{"formula": "K2MgH3F", "sg": "Immm, orthorhombic", "xc": "r²SCAN", "remark": "without LO-TO splitting", "highest zone-center phonon [cm⁻¹]": 1225}
{"formula": "Na2YScS4", "sg": "P2/m, monoclinic", "xc": "r²SCAN", "hole mass (harmonic mean over directions) [m_e]": 0.558, "highest zone-centre vibration of the computed cell [cm⁻¹]": 309.8}
{"formula": "Cd2HgS2Te", "sg": "Imm2, orthorhombic", "xc": "GGA-PBEsol", "remark": "doubtful: the gap is so narrow that the bands may be crossed or inverted", "theoretical band gap [eV]": 0.0}
{"formula": "SrAl2Ga2S7", "sg": "P-1, triclinic", "xc": "optPBE-vdW", "remark": "doubtful", "hole mass (harmonic mean over directions) [m_e]": 1.114}
{"formula": "Cu2ZnI4", "sg": "I-42m, tetragonal", "case": "uniaxially strained by +2% along [100], zero transverse strain", "lab value": "Cu2ZnI4 (I-42m): band gap 3.1 eV (film, optical absorption)", "xc": "evGW@r2SCAN", "theoretical smallest direct gap [eV]": 3.465}
{"formula": "Tl2AsF5", "sg": "I4mm", "xc": "HSE", "density [g/cm³]": 5.723, "mean distance to the nearest neighbour [Å]": 2.137, "lattice constant a [Å]": 6.460, "lattice constant c [Å]": 8.047, "mean distance from the Tl site to its 10 nearest neighbours [Å]": 3.104}
{"formula": "TaPt", "sg": "P4/mmm", "xc": "LDA", "lowest optical phonon at the zone centre (negative if imaginary) [cm⁻¹]": 120.9}
{"formula": "Hg2Pb5S4Se3", "sg": "R3m, rhombohedral", "xc": "PET-OMat-S (machine-learned potential)", "remark": "without LO-TO splitting", "highest zone-center phonon [cm⁻¹]": 214}
{"formula": "YRh2NiB", "sg": "P4/mmm", "case": "+2% uniaxial strain along [100], other dimensions held", "xc": "HSE", "density of states within about 0.2 eV of the Fermi level [states/eV per atom]": 0.053, "energy relative to the unstrained cell [meV/atom]": 5.641, "uniaxial stress, positive in tension [GPa]": 6.425}
{"formula": "Sc2Au2CuZnAl2", "sg": "P-4m2, tetragonal", "xc": "GAM", "volume [Å³ per atom]": 17}
{"formula": "Fr2Ag5AuS4", "sg": "C2/m", "xc": "r²SCAN", "remark": "doubtful", "electron effective mass [electron masses]": 0.50}
{"formula": "AgPbSeF", "sg": "P4/nmm, tetragonal", "case": "-1.5% biaxial strain parallel to (001)", "xc": "GGA-PBEsol", "theoretical smallest direct gap [eV]": 1.508}
{"formula": "Mo2Rh", "sg": "Cmme", "xc": "HISS", "volume [Å³ per atom]": 15}
{"formula": "Hf2Zr2S3Se5", "sg": "P3m1, trigonal", "case": "+1.5% biaxial strain parallel to (0001)", "xc": "rVV10", "remark": "without LO-TO splitting", "highest zone-center phonon [cm⁻¹]": 296}
{"formula": "InTaF6", "sg": "Fm-3m, cubic", "xc": "LDA", "mean electronic relative permittivity": 2.200, "long-wavelength refractive index (mean over directions)": 1.483, "birefringence (extraordinary less ordinary index)": 0.000}
{"formula": "SnCdSeTe", "sg": "P63mc", "xc": "SCAN", "remark": "doubtful: it includes the strain energy of another functional's geometry", "formation energy [eV per atom]": -0.3}
{"formula": "pentacopper silicide", "sg": "P-62m, hexagonal", "case": "-2% uniaxial deformation along [11-20]", "xc": "PET-MAD-S 1.6 (machine-learned potential)", "energy relative to the unstrained cell [meV/atom]": 2.382, "uniaxial stress, positive in tension [GPa]": -3.247}
{"formula": "TaNb3C2As2", "sg": "P3m1, trigonal", "case": "using the TaNb3C2P2 cell parameters", "xc": "r²SCAN", "lowest optical phonon at the zone centre (negative if imaginary) [cm⁻¹]": 114.7}
{"formula": "ZrAu5Sb", "sg": "P4/mmm, tetragonal", "xc": "HSE", "theoretical band gap [eV]": 0.0}
{"formula": "Cs2CaClI3", "sg": "Immm, orthorhombic", "xc": "GGA-PBEsol", "mean electronic relative permittivity": 3.170, "long-wavelength refractive index (mean over directions)": 1.780}
{"formula": "MgGa2O3Se", "sg": "P1, triclinic", "xc": "r²SCAN", "static dielectric constant": 8}
{"formula": "ScGaAl3N5", "sg": "Imm2, orthorhombic", "xc": "GGA-PBEsol", "electron effective mass [electron masses]": 0.49}
{"formula": "CaMg2As2O8", "sg": "P-3, trigonal", "xc": "optPBE-vdW", "volume [Å³ per atom]": 15}
{"formula": "TaNb2AsSb2", "sg": "Imm2, orthorhombic", "xc": "GGA-PBEsol", "shear modulus (Hill average) [GPa]": 66.39, "Young's modulus (Hill average) [GPa]": 173.8, "Poisson's ratio (Hill average)": 0.309, "longitudinal speed of sound in a polycrystal [km/s]": 4.979, "transverse speed of sound in a polycrystal [km/s]": 2.618, "elastic Debye temperature [K]": 323.4}
{"formula": "Mg2Cd2ZnSe5", "sg": "Imm2, orthorhombic", "xc": "GGA-PBEsol", "lowest optical phonon at the zone centre (negative if imaginary) [cm⁻¹]": 34.41}
{"formula": "stannite Cu2ZnSiTe4", "sg": "I-42m", "xc": "optB88-vdW", "lowest optical phonon at the zone centre (negative if imaginary) [cm⁻¹]": 51.05}
{"formula": "SnTaF6", "sg": "Fm-3m, cubic", "xc": "GGA-PBEsol", "volume [Å³ per atom]": 21}
{"formula": "MgSc2N", "sg": "R-3m, rhombohedral", "xc": "GGA-PBEsol", "volume [Å³ per atom]": 17}
{"formula": "zinc selenide", "sg": "Fm-3m, cubic", "case": "+1% biaxial strain parallel to (001)", "xc": "GGA-PBEsol", "lowest optical phonon at the zone centre (negative if imaginary) [cm⁻¹]": 54.64}
{"formula": "BaPb2F6", "sg": "Immm, orthorhombic", "xc": "GGA-PBEsol", "remark": "without LO-TO splitting", "highest zone-center phonon [cm⁻¹]": 311}
{"formula": "LaMn2Ga2", "sg": "I4/mmm, tetragonal", "xc": "HSE", "remark": "not the ground state", "volume [Å³ per atom]": 22}
{"formula": "WTiPd4", "sg": "P4/mmm, tetragonal", "xc": "PET-OMAD-S (machine-learned potential)", "volume [Å³ per atom]": 15}